First-principles data

With DFT (r2SCAN), we obtain for Co2AlSi2 (P-3m1) (remark: without LO-TO splitting) a highest zone-center phonon of 441 cm-1. With DFT (r2SCAN), we obtain for stillwellite-type AsBO5Sr (remark: has imaginary modes; without LO-TO splitting) a highest zone-center phonon of 1159 cm-1. With DFT (r2SCAN), we obtain for Zr2RuPtSb2 (I-42d) (remark: without LO-TO splitting) a highest zone-center phonon of 231 cm-1. Calculations on F5OV2 (#1) with r2SCAN+U (remark: without LO-TO splitting) yield a highest zone-center phonon of 831 cm-1. Calculations on MnO8Sc2Te (#65) with r2SCAN+U (remark: without LO-TO splitting) yield a highest zone-center phonon of 782 cm-1. Calculations on CoFeP (#62) with DFT (r2SCAN) (remark: without LO-TO splitting) yield a highest zone-center phonon of 480 cm-1. Calculations on Cu2MgO8P2 (#1) with DFT (r2SCAN) (remark: without LO-TO splitting) yield a highest zone-center phonon of 1131 cm-1. Calculations on BrO4TmW (#2) with DFT (r2SCAN) (remark: without LO-TO splitting) yield a highest zone-center phonon of 1002 cm-1. Calculations on HMgN (#175) with DFT (r2SCAN) (remark: without LO-TO splitting) yield a highest zone-center phonon of 3463 cm-1. Calculations on CsF7MnZr (#63) with r2SCAN+U (remark: has imaginary modes; without LO-TO splitting) yield a highest zone-center phonon of 568 cm-1. With DFT (r2SCAN), we obtain for ClO3Rb (#160) (remark: without LO-TO splitting) a highest zone-center phonon of 945 cm-1. Calculations on SrFeF4 (I4/mcm) with r2SCAN+U (remark: without LO-TO splitting) yield a highest zone-center phonon of 463 cm-1. As measured, SrTiO3 (cubic perovskite, Pm-3m) has a highest zone-centre phonon of 544 cm⁻¹ (single crystal, 300 K, infrared ellipsometry). Calculations on SrTiO3 (P63/mmc) with DFT (r2SCAN) (remark: has imaginary modes; without LO-TO splitting) yield a highest zone-center phonon of 869 cm-1. Calculations on NO3Sr2Ta (#71) with DFT (r2SCAN) (remark: has imaginary modes; without LO-TO splitting) yield a highest zone-center phonon of 628 cm-1. Calculations on Ag2S3Si (#9) with DFT (r2SCAN) (remark: without LO-TO splitting) yield a highest zone-center phonon of 576 cm-1. Calculations on MgSb4Se7 (#164) with r2SCAN+rVV10 (remark: without LO-TO splitting) yield a highest zone-center phonon of 265 cm-1. Calculations on INTh (#129) with r2SCAN+rVV10 (remark: without LO-TO splitting) yield a highest zone-center phonon of 571 cm-1. Calculations on MoSe2Te4W2 (#156) with r2SCAN+rVV10 (remark: has imaginary modes; without LO-TO splitting) yield a highest zone-center phonon of 337 cm-1. Calculations on layered double perovskite Bi2Cl12Cs4Mn with r2SCAN+U+rVV10 (remark: without LO-TO splitting) yield a highest zone-center phonon of 295 cm-1. Calculations on orthorhombic BiCrO3 with r2SCAN+U (remark: without LO-TO splitting) yield a highest zone-center phonon of 671 cm-1. Calculations on Ni(BrO4)2·6H2O (P-3) with r2SCAN+rVV10 (remark: without LO-TO splitting) yield a highest zone-center phonon of 3661 cm-1. Calculations on La6O12Sb4Te3 (#227) with DFT (r2SCAN) (remark: without LO-TO splitting) yield a highest zone-center phonon of 639 cm-1. Calculations on CaGa3LaOS6 (#4) with DFT (r2SCAN) (remark: without LO-TO splitting) yield a highest zone-center phonon of 637 cm-1. Calculations on AlGaSe2Te2Zn (#1) with r2SCAN+rVV10 (remark: without LO-TO splitting) yield a highest zone-center phonon of 356 cm-1.